Formula  Space group  System  Method  Remark  Result  expt.
titanium orthosilicate (TiSiO₄)  #13  -  DFT (PBEsol)  -  average volume per atom 10 A^3/atom  -
Li2TaPO6  R-3  -  r2SCANh  -  calculated band gap Eg 4.9 eV  -
GaAl₃PSbAs₂  #38  -  MS2  -  calculated band gap Eg 1.0 eV  -
Ge₂N₂O  #36  (010)-plane biaxial strain: -1%  PET-OMat-S (machine-learned potential)  -  energy difference ΔE with respect to the unstrained lattice 1.874 meV atom⁻¹; average in-plane normal stress (+ tensile, − compressive) -2.125 GPa  -
TaNbC  #156  -  DFT (LDA)  -  average volume per atom 13 A^3/atom  -
Sc₂InN₃  #164  -  DFT (PBE)  -  elastic constant C33 364.6 GPa; elastic constant C44 92.04 GPa  -
ordered W₀.₂₅Mo₀.₇₅  #51  +3.6% uniaxial strain parallel to [001]  DFT (LDA)  -  near-Fermi-level density of states (DOS, window half-width ≈ 0.2 eV) 0.592 states/eV per atom  -
FeCoNi₂  #25  -  MEAM (force field)  -  polycrystalline shear modulus in the Voigt-Reuss-Hill approximation 88.90 GPa; VRH Young's modulus 231.8 GPa  -
Sb₂Se₂Te  -  atomically thin sheet, uniaxially strained in-plane by +1.5%, normal to a shortest lattice vector  DFT (PBE)  -  average electron effective mass 0.10 m₀  -
δ′-dititanium nitride  -  pressure: 7.5 GPa  DFT (PBE)  -  average volume per atom 12 A^3/atom  Ti2N (I41/amd) at ambient pressure: volume 12.58 Å³/atom (diffraction)
trigonal Te  P3121  -  PBE+D3(BJ)  without LO-TO splitting  maximum zone-center phonon frequency (no LO-TO splitting) 126 cm^-1  highest zone-centre phonon 144 cm⁻¹ (crystalline tellurium (helical chains), Raman spectroscopy)
PbFI  -  sheet, -0.75% biaxial strain in its plane  SevenNet-l3i5 (machine-learned potential)  -  energy difference ΔE with respect to the unstrained lattice 0.503 meV atom⁻¹; average in-plane stress (tensile positive) -0.363 N/m  -
LuPtSn  #189  (0001)-plane biaxial strain: +1%  PET-MAD-S 1.6 (machine-learned potential)  -  average volume per atom 21 A^3/atom  -
chalcopyrite AISe  -  -  r2SCAN+D3(BJ)  -  polycrystalline shear modulus in the Voigt-Reuss-Hill approximation 12.73 GPa; VRH Young's modulus 35.40 GPa; elastic constant C11 64.51 GPa; elastic constant C12 48.81 GPa; elastic constant C13 48.67 GPa  -
Lu2CrN2O2  P-6m2  at 3 GPa  DFT (PBEsol)  -  average volume per atom 12 A^3/atom  -
L12 TiPt3  Pm-3m  -  DFT (PBEsol)  doubtful  near-Fermi-level density of states (DOS, window half-width ≈ 0.2 eV) 0.365 states/eV per atom; mean Fermi speed 2.660 10⁵ m/s  -
Ni₂AgCu₃  #6  (001)-plane biaxial strain: -1.2%  DFT (LDA)  -  average volume per atom 11 A^3/atom  -
Si₂CGe  #156  -  LAK  -  near-Fermi-level density of states (DOS, window half-width ≈ 0.2 eV) 0.123 states/eV per atom  -
EuPtGa  #62  -  PBE+U  -  net magnetization 2.4 μB/atom  -
MnFeGa4O8  F-43m  -3.6% uniaxial strain along [110]  DFT (r2SCAN)  not the ground state  calculated band gap Eg 0.0 eV  -
β-Cu2HgI4  I-42m  -2.4% uniaxial strain along [110]  DFT (LDA)  doubtful: the gap is so narrow that the bands may be inverted  directional harmonic mean hole mass ⟨1/mh*⟩⁻¹ 0.253 m₀  -
zirconium(IV) molybdate (ZrMo₂O₈)  #164  -  DFT (LDA)  -  calculated smallest valence-to-conduction band gap at the same k-point 3.227 eV  -
MnMoGe₂  #4  (001)-plane biaxial strain: +2%  DFT (PBE)  -  maximum first-shell Ge–neighbour separation r_max 3.170 Å; (001) out-of-plane strain -1.286 %  -
ordered W₀.₅Mo₀.₅Se₂  -  atomically thin sheet, +1% in-plane biaxial strain  Stillinger-Weber (force field)  -  minimum optical phonon frequency ω_min at the Γ point (imaginary modes negative) 121.2 cm^-1  -